Simulation summary

| crystal | space group | case | theory | remark | result | observed |
|---|---|---|---|---|---|---|
| MgHg4STe4 | I-4m2 | -0.75% biaxial strain in the (001) plane | PBEsol | - | lowest ω_opt(Γ) (< 0 if imaginary) 13.81 1/cm | - |
| wolframite-type magnesium molybdate | - | at 4 GPa | MACE-MPA-0 (machine-learned potential) | - | mean atomic volume 11.1 Å³ per atom | MgMoO4 (C2/m) at ambient pressure: volume = 13.23 Å³/atom (293 K, diffraction) |
| Zn2SeCl2 | P-3m1 | on the lattice of Zn2SCl2 | rVV10 | - | calculated VBM–CBM gap 0.23 eV | - |
| AgTaSe3 | Cmcm | on the lattice of AgTaS3 | r2SCAN | - | ⟨dNN⟩ 2.523 Å; average first-shell bond length around the Se site 2.838 Å | - |
| CaLiScIn | F-43m | - | PET-OMAD-S (machine-learned potential) | - | heat of formation -0.25 eV/atom | - |
| La2Ru2GeSi | P4mm | at 8 GPa | r2SCAN | - | lowest ω_opt(Γ) (< 0 if imaginary) 102.5 1/cm | - |
| InCuS2 | P3m1 | - | DD-RSH-CAM | - | calculated min. direct gap 2.052 eV | InCuS2 (chalcopyrite, I-42d): band gap = 1.5 eV |
| Mg3PbSe4 | Pmmm | - | PBEsol | - | mean atomic volume 22.6 Å³ per atom | - |
| TaPt2SSe5 | P3m1 | at 1 GPa | r2SCAN | - | DOS near EF (about ±0.2 eV) 0.257 states/eV per atom | - |
| ZnCN2 | R-3m | -1.6% biaxial strain in the (11-20) plane | PBEsol | - | calculated min. direct gap 3.240 eV | - |
| BaCu2In | R-3m | - | HSE06 | - | calculated VBM–CBM gap 0.00 eV | - |
| Ba2Au2Sn | Immm | +1.5% biaxial strain in the (100) plane | PBEsol | without LO-TO splitting | highest phonon wavenumber at q = 0 (without LO–TO splitting) 102 1/cm | - |